NbSi2C3 (I-4m2) was studied in PBEsol (remark: doubtful), where its average DOS within approximately ±0.4 eV of the Fermi level equals 0.377 states/eV per atom. The (100) surface of CoNiCu (C2/m) (6.1 Å film) was studied in PBEsol, where its calculated Eg equals 0.00 eV. Within PBE, PdCdO3 (Cc) (remark: doubtful: it includes the strain energy of another functional's geometry) is found to have a formation energy of -0.37 eV/atom. A phosphorus-for-arsenic substitution (PAs) in cubic BAs (1 in every 27 substituted) was studied in r2SCAN, where its ΔE_sub equals -0.67 eV. Cd3ZnTe2Se2 (Cmm2) was studied in PBEsol+D3, where its formation energy equals -0.43 eV/atom. Within PBE+D3(BJ), neutral tungsten on the molybdenum site (WMo) (site 1 of 2) in NbWMo2S8 (P3m1) (supercell of 36 atoms) is found to have an average DOS within approximately ±0.4 eV of the Fermi level of 0.188 states/eV per atom. Within BLYP, Ga2CO(11-20) surface (P3m1) (6.7 Å thin film) is found to have a workfunction of 4.81 eV. Within PBEsol, HfN (I4/mmm) (with +0.75% equibiaxial strain applied parallel to (001)) is found to have an average DOS within approximately ±0.4 eV of the Fermi level of 0.305 states/eV per atom. The (10-10) surface of NaSrAs (P-62m) (13.5 Å film) was studied in PBE0@PBE, where its calculated Eg equals 1.69 eV. Within PBE+D3(BJ), a 2D form of beta-V2O5 (1L nanosheet) is found to have a calculated Eg of 1.62 eV. In experiments on bulk V2O5 (Pmmn), the optical gap is 2.31 eV (powder, diffuse reflectance). Al3In (I4/mmm) was studied in PBE, where its average DOS within approximately ±0.4 eV of the Fermi level equals 0.462 states/eV per atom. Within r2SCAN, galena (PbS) is found to have an incompressibility of 57 GPa. As measured, it has a bulk modulus of 62.2 GPa (300 K). Bi substituting for Sn in SnGeSi2O8 (Pm) (1 in 4) was studied in SevenNet-0 (machine-learned potential), where its ΔE_sub equals 3.40 eV. Ti6Ni7Ga16 (Fm-3m) was studied in PBEsol, where its average DOS within approximately ±0.4 eV of the Fermi level equals 0.435 states/eV per atom. Within PBEsol, a 2D form of Mo3Te5Se (remark: doubtful) is found to have a CBM depth below vacuum of 3.63 eV. Within PBE+D3(BJ), As substituting for O (site 1 of 9) in rhombohedral Ca3SiO5 (R3m) (1 in 15) (remark: doubtful: it includes the strain energy of another functional's geometry) is found to have a ΔE_sub of 7.46 eV. An indium-for-germanium substitution (InGe) in MgGe2Br6 (P-3m1) (1 in every 8 substituted) was studied in MACE-MPA-0 (machine-learned potential) (remark: doubtful: it includes the strain energy of another functional's geometry), where its ΔE_sub equals -0.14 eV. MnNiTe2(10-10) surface (P-3m1) (14.1 Å thin film) was studied in WC, where its workfunction equals 4.69 eV. Within PBE, hcp Ti is found to have an average volume per atom of 17.3 A^3/atom. In experiments on it, the volume is 17.66 Å³/atom (diffraction). Within PBE, a neutral H interstitial in WSiC2 (P63mc) (32-atom cell, from the pure elements) is found to have a formation enthalpy of -0.12 eV. Within PBEsol+D3(BJ), zinc-blende GaP(1 1 0) surface (F-43m) (7.8 Å thin film) is found to have an ionization potential (IP) of 5.38 eV. Experiment gives it an ionisation energy of 6.01 eV ((110) face). Within PBE, the (110) surface of CsKF2 (P4/mmm) (5.8 Å film) is found to have a calculated Eg of 4.34 eV. GaAlPSb (P222_1) was studied in PBEsol, where its average volume per atom equals 24.3 A^3/atom. A neutral molybdenum vacancy defect (VMo) (site 1 of 2) in MoN (P6_3/mmc) (N-rich environment, 32 atoms per supercell) was studied in LDA (remark: doubtful: it includes the strain energy of another functional's geometry), where its formation enthalpy equals -0.23 eV. Within PBE, Fe6Sn3SiGe2 (P3m1) is found to have an average DOS within approximately ±0.4 eV of the Fermi level of 0.866 states/eV per atom, a DOS spin polarization near EF of -48.07 % and a largest local magnetic moment (spin contribution) of 1.450 μ_B. monoclinic Ag2CO3(0 0 1) surface (4.9 Å thin film) was studied in PBE (remark: doubtful: it includes the strain energy of another functional's geometry), where its specific surface energy equals 0.36 J m-2. In2AlAs2Sb (Imm2) was studied in PBE+D3, where its calculated Eg equals 0.14 eV. PtAs(11-20) surface (P6_3/mmc) (5.8 Å thin film) was studied in PBEsol, where its workfunction equals 5.11 eV. MgCdAlIn3S8 (R3m) was studied in r2SCAN, where its excess enthalpy over a mechanical mixture of F-43m MgCdIn4S8 and F-43m MgCdAl4S8 equals 14.19 meV per atom. Within PBEsol, the (11-20) surface of Pd2AuSn2 (P3m1) (4.4 Å film) is found to have a workfunction of 4.62 eV. Li2PbTa2O7 (I4/mmm) was studied in HSE06, where its calculated Eg equals 3.55 eV. A neutral silicon vacancy defect (VSi) (site 1 of 4) in ZrTiPt2Si4 (Pm) (32-atom supercell, elemental reference states) was studied in PBE, where its formation enthalpy equals 0.34 eV.